crystal  symmetry  theory  energy of formation [eV/atom]  measured
monoclinic KMgCl3·6H2O  C2/c, #15  DFT-r2SCAN  -1.33  KMgCl3(H2O)6 (Pnna): formation enthalpy -702 kcal/mol
monoclinic Li2 O6 Te1 W1  P2_1/c, #14  DFT-r2SCAN  -2.01  -
ScHfPd4  C2/m  DFT-r2SCAN  -0.80  -
monoclinic Au2 Ca8 Zn1  Cm, #8  DFT-r2SCAN  -0.34  -
monoclinic Co1 La4 Sb1  P2_1/m, #11  DFT-r2SCAN  -0.50  -
monoclinic Au1 Ba1 Zn1  C2/m, #12  DFT-r2SCAN  -0.55  -
rhombohedral Al2 Cu1 Pd4 Y1  R-3m, #166  DFT-r2SCAN  -0.74  -
rhombohedral Ac1 K1 Se1 Te1  R3m, #160  r²SCAN+rVV10  -1.92  -
Co2FeCl6  Ibam  r²SCAN+U+rVV10  -1.02  -
tetragonal Mg2 Pt2 Sr1  I4/mmm, #139  DFT-r2SCAN  -0.85  -
orthorhombic Ba2 In1 Tl1  Amm2, #38  DFT-r2SCAN  -0.55  -
tetragonal Fe2 Ru1 Ta3  P4/mmm, #123  DFT-r2SCAN  -0.19  -
tetragonal Au1 La2 Mn1 N1  P4/mmm, #123  DFT-r2SCAN  -0.94  -
Mg4Zn  I4/m  DFT-r2SCAN  0.01  -
monoclinic F6 Np1 Rb3  P2_1/c, #14  r²SCAN+U  -3.39  -
tetragonal Li1 S4 Sb1 Tl2  I-4, #82  r²SCAN+rVV10  -0.55  -
monoclinic Bi1 Cu1 Se3 Sr1  P2_1/m, #11  r²SCAN+rVV10  -0.99  -
triclinic C18H20CdN6O8  P-1, #2  r²SCAN+rVV10  -0.39  -
CaSe2O5  Pbcn  DFT-r2SCAN  -1.56  -
YAg2Au4Al  R-3m  DFT-r2SCAN  -0.41  -
ZrWMoO8  R3  DFT-r2SCAN  -2.60  -
cubic Ir1 N1 Ti3  Pm-3m, #221  DFT-r2SCAN  -1.22  -
tetragonal In2 Mg1 Zr2  P4/mbm, #127  DFT-r2SCAN  -0.25  -
PtSc6Se5  C2/m  DFT-r2SCAN  -1.75  -
Ca2CoIr3Ge4  P-4m2  DFT-r2SCAN  -0.58  -
LaSb  P4/mmm  r²SCAN+rVV10  -1.23  LaSb (Fm-3m): formation enthalpy -1.353 eV/atom (300 K, direct-reaction isoperibol calorimetry)
tetragonal Ga1 Ni2 Pt6  P4_2/mnm, #136  DFT-r2SCAN  -0.27  -
rhombohedral Al1 Pt2 Sr1  R-3m, #166  DFT-r2SCAN  -1.05  -
Sc2MnFeSi2C  Cm  DFT-r2SCAN  -0.60  -
Li4Al3Ge3O12I  P-43n  DFT-r2SCAN  -2.42  -
V6PdAl  Pm-3  DFT-r2SCAN  -0.18  -
rhombohedral Ca1 K4 O8 Pu3  R-3m, #166  r²SCAN+U  -2.78  -